Lattice constant a: theory against experiment

CsCl-type YRh
- calculated, DFT (PBE): 3.434 Å
- calculated, BLYP: 3.483 Å
- calculated, PBE0: 3.41 Å
- calculated, vdW-DF2: 3.513 Å
- calculated, PBE+D3: 3.391 Å
- calculated, r2SCAN meta-GGA: 3.416 Å
- calculated, HSE06 hybrid DFT: 3.41 Å
- calculated, HSE06+D3: 3.351 Å
- lab: 3.407 Å (B2 (CsCl type), superlattice lines not detected)
- lab: 3.409 Å
- lab: 3.41 Å (CsCl type, 298 K)

diamond (C)
- calculated, RPBE: 3.589 Å
- calculated, HSE06 hybrid DFT: 3.546 Å
- calculated, LAK: 3.573 Å
- calculated, DFT (PBE): 3.572 Å
- calculated, DFT-LDA: 3.533 Å
- calculated, SCAN: 3.552 Å
- calculated, r2SCAN meta-GGA: 3.56 Å
- calculated, DFT (PBEsol): 3.555 Å
- lab: 3.57 Å (diamond)
- lab: 3.567 Å (diamond, 300 K)

BaNi2P2 (I4/mmm)
- calculated, DFT (PBE): 3.953 Å
- calculated, DFT (PBEsol): 3.86 Å
- calculated, r2SCAN meta-GGA: 3.91 Å
- lab: 3.947 Å

KH4F5 (I41/a)
- calculated, HSE06 hybrid DFT: 6.37 Å
- calculated, DFT (PBEsol): 6.276 Å
- lab: 6.384 Å (scheelite type, single crystal, single-crystal X-ray diffraction)

BaCd2Ge2 (I4/mmm)
- calculated, DFT (PBEsol): 4.647 Å
- lab: 4.678 Å (298 K, diffraction)

UGe3 (Pm-3m)
- calculated, r2SCAN meta-GGA: 4.182 Å
- calculated, DFT (PBEsol): 4.142 Å
- lab: 4.2 Å (AuCu3 type, given as U-U distance)

6H-perovskite Ba3LaRu2O9
- calculated, DFT (PBE): 5.982 Å
- calculated, r2SCAN meta-GGA: 5.955 Å
- lab: 5.951 Å (6-layer polytype, powder, 1.5 K, neutron Rietveld)

Ca2MnO4 (I41/acd)
- calculated, PBE+U: 5.229 Å
- lab: 5.191 Å (X-ray powder diffraction)
- lab: 5.187 Å (300 K, neutron powder diffraction)